With HSE06@PBE, we obtain for the silicon (001) surface (C2/m, no. 12) (H-terminated 17.3 Å slab) a calculated bandgap energy of 1.35 eV. As measured, bulk Si (cubic, Fd-3m) has a band gap of 1.11 eV.

Calculations on ordered Sn1.5Si5.5C (Cm, no. 8) with DFT-PBE yield a calculated bandgap energy of 0.00 eV.

Calculations on the WGeSi (110) surface (I4mm, no. 107) (slab thickness = 6.9 Å) with DFT-PBE yield a calculated bandgap energy of 0.00 eV.

With DFT-r2SCAN, we obtain for calcium diantimonide (P21/m, no. 11) a calculated bandgap energy of 0.00 eV. Experimentally, it has a band gap of 0 eV (a metal, no gap).

Calculations on TiTaGe2Si2 (F222) with DFT-PBE yield a calculated bandgap energy of 0.00 eV.

Calculations on CuAlNCl (P3m1, no. 156) with PBE+D3 yield a calculated bandgap energy of 2.03 eV.

Calculations on Au4Ag (Immm, no. 71) with r2SCAN+D3(BJ) yield a calculated bandgap energy of 0.00 eV.

With DFT-HSE06, we obtain for the alpha-cristobalite silica (001) surface (P43212, no. 96) (slab thickness = 7.0 Å) a calculated bandgap energy of 5.23 eV. Experimentally, bulk SiO2 (phase not stated) has a band gap of 8.95 eV.

Calculations on 1T-tin disulfide with PBE+D3 yield a calculated bandgap energy of 1.01 eV. When it is measured, the band gap is 2.2 eV (CdI2 type, berndtite).

With DFT-PBEsol, we obtain for the TiW2 (100) surface (Fmmm, no. 69) (slab thickness = 4.7 Å) a calculated bandgap energy of 0.00 eV.

Calculations on NiW (P4/mmm, no. 123) with WC yield a calculated bandgap energy of 0.00 eV.

With DFT-r2SCAN, we obtain for the (001) surface of Ti3O5 (Cmcm) (4.9 Å film) a calculated bandgap energy of 1.21 eV. Measurements on bulk Ti3O5 (C2/m) find a band gap of 0.3 eV (single crystal, 295 K, onset of optical conductivity from polarized reflectivity).